Computed values

Within r2SCAN, ordered Zn0.5Cd0.5Ge0.5Si0.5As2 (I-4) is found to have a calculated band-gap energy of 0.00 eV.
Within PBEsol, VHf2Ti (F-43m) is found to have a D(E) averaged from about 0.2 eV below to about 0.2 eV above EF of 1.720 states/eV per atom, a mean magnitude of the group velocity on the Fermi surface of 2.982 10⁵ m/s, a spin polarisation in the vicinity of the Fermi level of -12.18 % and a largest local magnetic moment (spin contribution) of 1.376 μB.
Within PBEsol, NiPdSi4 (R-3m) is found to have a formation energy from the elements of -0.35 eV atom⁻¹.
ordered Sn0.375Si0.375Ge0.25 (Cm) was studied in r²SCAN+SOC, where its D(E) averaged from about 0.4 eV below to about 0.4 eV above EF equals 0.049 states/eV per atom.
Sc6AlN7 (Immm) was studied in r2SCAN (remark: doubtful), where its electron effective mass m* equals 0.27 m_0.
Ni3S (Cmcm) was studied in PET-OMat-S (machine-learned potential), where its volume equals 11.9 A^3/atom.
ordered Hf0.75Ti0.25Ir (Imm2) was studied in MACE-MPA-0 (machine-learned potential) (remark: without LO-TO splitting), where its maximum zone-center phonon frequency (no LO-TO splitting) equals 225 cm^-1.
WSi5C6 (P3m1) was studied in PBEsol, where its single-crystal elastic constant C33 equals 519.8 GPa, its single-crystal elastic constant C44 equals 116.1 GPa, its isotropic Poisson ratio (VRH) equals 0.225, its longitudinal sound velocity vl (polycrystalline) equals 9.196 km/s, its vt (polycrystal) equals 5.481 km/s and its θD from the mean sound velocity equals 818.9 K.
Cu2BaO2 (I41/amd) (under +6.75% shear between [001] and [100]) was studied in r2SCAN, where its static k value equals 14.7.
ordered Mg0.5Zn0.5S (R-3m) was studied in PBEsol, where its static k value equals 7.9.
Within DD-r²SCANH, Na2TaBiO6 (R3) (-1.6% biaxial strain in the (10-10) plane) is found to have a calculated minimum direct band gap of 3.743 eV.
Within r²SCAN-L, ordered Ga0.5Al0.5BN2 (Pm) (biaxial ε∥ = -1.5%, (010) plane) is found to have a volume of 8.1 A^3/atom.
Within PET-MAD-S 1.6 (machine-learned potential), FrAt (Pm-3m) is found to have a volume of 60.1 A^3/atom.
Nb2SnS6 (P-3m1) was studied in r²SCAN+rVV10, where its wavenumber of the lowest-lying optical phonon at the Brillouin zone centre (negative if imaginary) equals 25.70 cm^-1.
MnTi7Ge4 (C2/m) was studied in r2SCAN, where its calculated band-gap energy equals 0.00 eV.
Within LDA, CdPt3 (Pm-3m) (biaxial ε∥ = +1.6%, (001) plane) is found to have a calculated band-gap energy of 0.00 eV.
Sc6Se3TeO2 (C2/m) was studied in SevenNet-l3i5 (machine-learned potential), where its G_VRH equals 48.13 GPa, its VRH Young's modulus equals 125.3 GPa, its largest normal-mode wavenumber at the simulation cell's Brillouin-zone center equals 422.5 cm^-1, its excess enthalpy over a mechanical mixture of R-3m Sc2SeTe and R-3m Sc2SeO equals 78.71 meV atom⁻¹, its isotropic Poisson ratio (VRH) equals 0.301 and its longitudinal sound velocity vl (polycrystalline) equals 5.748 km/s.
V2Cu3Zn (P4/mmm) was studied in HSE06 (remark: doubtful: it includes the strain energy of another functional's geometry), where its formation energy from the elements equals 0.12 eV atom⁻¹.
Al2Sr3O6 (I4/mmm) (6 GPa) was studied in HSE06 (remark: doubtful: the result may have an error that comes from the set-up or the analysis), where its Sr-site bond distance averaged over the first neighbor shell equals 2.496 Å.
In2Al2As3Bi (R3m) was studied in rev-vdW-DF2, where its volume equals 28.3 A^3/atom.
YLaPS (R3m) was studied in PBEsol, where its θD from the mean sound velocity equals 369.4 K.
CoPdAg2In (P3m1) was studied in HSE06, where its D(E) averaged from about 0.2 eV below to about 0.2 eV above EF equals 0.388 states/eV per atom, its spin polarisation in the vicinity of the Fermi level equals -15.69 % and its largest local magnetic moment (spin contribution) equals 2.111 μB.
Experiment gives unstrained HfSiO4 (I41/amd) a highest zone-centre phonon of 1018 cm⁻¹ (Raman spectroscopy). Within PBEsol, scheelite-type HfSiO4 (I41/a) ((110)-plane biaxial strain: +2.4%, cell clamped out of plane) (remark: without LO-TO splitting) is found to have a maximum zone-center phonon frequency (no LO-TO splitting) of 837 cm^-1.
Rh3RuSr8 (Pm-3m) was studied in r2SCAN, where its isotropic Poisson ratio (VRH) equals 0.335, its longitudinal sound velocity vl (polycrystalline) equals 3.244 km/s, its vt (polycrystal) equals 1.615 km/s and its θD from the mean sound velocity equals 169.8 K.